Computed values

Compound & Symmetry & System & Theory & Remark & Result & measured \\
\hline
Ge11C & Cm & - & r2SCAN meta-GGA & - & ΔH$_{f}$ 0.2 eV/atom & - \\
FePt & #221 & - & PET-OMat-S (machine-learned potential) & not the ground state & ΔH$_{f}$ -0.1 eV/atom & FePt (P4/mmm): formation enthalpy = -46 kJ/mol (high-temperature direct synthesis calorimetry) \\
ordered Zr$_{0.25}$Ti$_{0.75}$Si & #6 & - & PET-OMAD-S (machine-learned potential) & - & bulk elastic modulus 142 GPa & - \\
Au$_{2}$Cu$_{2}$In$_{3}$Sn & #25 & ε$_{biax}$ = +0.5% in the (001) plane & DFT (PBE) & - & longest Cu bond length in the first coordination shell 2.901 Å; relative change in the (001) interplanar spacing -0.470 % & - \\
NbW & #221 & - & r2SCAN meta-GGA & without LO-TO splitting & highest optical phonon frequency at Γ 235 cm^-1 & - \\
MnSe & #166 & - & r2SCAN meta-GGA & - & electron effective mass 0.89 m_e & - \\
WMoTe4 & - & sheet, -0.8% biaxial strain in its plane & RPBE & - & conduction band minimum below the vacuum level 3.6 eV & - \\
PtRu$_{11}$ & #25 & uniaxial strain ε = +0.75% along [100] & GFN1-xTB (tight binding) & - & V/N 14 A^3/atom & - \\
ordered InSe$_{0.75}$S$_{0.25}$ & #156 & - & MACE-MPA-0+D3(BJ) (machine-learned potential) & - & bulk elastic modulus 27 GPa & - \\
NiPt$_{2}$Si$_{4}$Ti & #6 & - & PET-OMat-S (machine-learned potential) & - & V/N 15 A^3/atom & - \\
BiSbSeTe$_{2}$ & #12 & ordered C2/m structure with 67% unlike-atom pairs & PET-OMAD-S+D3(BJ) (machine-learned potential) & - & V/N 29 A^3/atom & - \\
LiPt2Ge & Fm-3m & - & rev-vdW-DF2 & - & V/N 14 A^3/atom & - \\
Se$_{4}$SnZr & - & isolated sheet & HSEsol & doubtful: so small a gap may close between the k-points & calculated energy gap 0.1 eV & - \\
BiNaO$_{6}$TiZr & #8 & - & MACE-MPA-0 (machine-learned potential) & - & V/N 17 A^3/atom & - \\
SnGe2S3 & P3m1 & - & DFT (PBEsol) & doubtful: the gap is so narrow that the bands may be inverted & orientationally averaged effective hole mass (harmonic average) 0.114 m_e & - \\
WS2 & - & sheet, +1% uniaxial strain along a shortest lattice vector & r2SCAN meta-GGA & - & conduction band minimum below the vacuum level 4.1 eV & - \\
AgAlZn$_{2}$ & #216 & - & SCAN & - & V/N 15 A^3/atom & - \\
ilmenite-type GeMgO$_{3}$ & - & - & r²SCAN+rVV10 & - & V/N 10 A^3/atom & volume = 9.67 Å³/atom (diffraction) \\
ordered Sn$_{0.5}$Si$_{0.5}$O$_{2}$ & #5 & ε$_{biax}$ = -2.4% in the (010) plane & DFT (PBEsol) & doubtful & orientationally averaged effective hole mass (harmonic average) 2.284 m_e & - \\
MgO$_{8}$Sn$_{7}$ & #160 & - & vdW-DF-C09 & - & ΔH$_{f}$ -1.5 eV/atom & - \\
NiSbTe$_{4}$ & #10 & +1.6% (010) biaxial strain, out-of-plane dimension fixed & LDA (VWN) & - & calculated energy gap 0.0 eV & - \\
HfGeO4 & P-421m & +2.4% biaxial strain in the (001) plane & revTPSS & - & electron effective mass 0.36 m_e & - \\
SSeW & #160 & ε$_{biax}$ = +0.75% in the (0001) plane & GFN1-xTB (tight binding) & - & frequency of the lowest Γ-point optical mode (negative values denote imaginary frequencies) 212.6 cm^-1 & - \\
AlMo$_{4}$Se$_{8}$ & #216 & input structure: Imm2 & DFT (PBEsol) & doubtful: the cell's symmetry or starting geometry may have kept it from a lower structure & magnetic moment 0.1 Bohr magnetons per atom & - \\
ordered AlAs$_{0.25}$Sb$_{0.75}$ & #65 & under 6 GPa pressure & r2SCAN meta-GGA & - & longest Al bond length in the first coordination shell 3.358 Å; relative volume variation -7.632 % & - \\
Ag3Cu2NiSn2 & Pmm2 & -0.75% biaxial strain in the (001) plane & r²SCAN+rVV10 & - & DOS near E$_{F}$ (about ±0.2 eV) 0.332 states/eV per atom & - \\
CdSc4Te7 & P-3m1 & - & DFT-LDA & doubtful: the gap is so narrow that the bands may be inverted & orientationally averaged effective hole mass (harmonic average) 0.258 m_e & - \\
BaYAs & I4/mmm & - & PET-OMAD-S (machine-learned potential) & - & V/N 27 A^3/atom & - \\
NbNiSi & #216 & - & DFT-LDA & - & V/N 14 A^3/atom & - \\
BiS$_{3}$Sb & #11 & - & PET-OMAD-S+D3(BJ) (machine-learned potential) & - & modulus of rigidity (Hill average) 22.20 GPa; modulus of elasticity (Hill average) 56.69 GPa; polycrystalline Poisson's ratio ν (Hill average) 0.277 & - \\
Ge8SSe7 & Pm & -2.4% biaxial strain in the (001) plane & rev-vdW-DF2 & - & V/N 22 A^3/atom & - \\
SiGe3O8 & C2 & +3% uniaxial strain along [100] & PBE0 & - & calculated E$_{g}$ (direct) 6.443 eV & - \\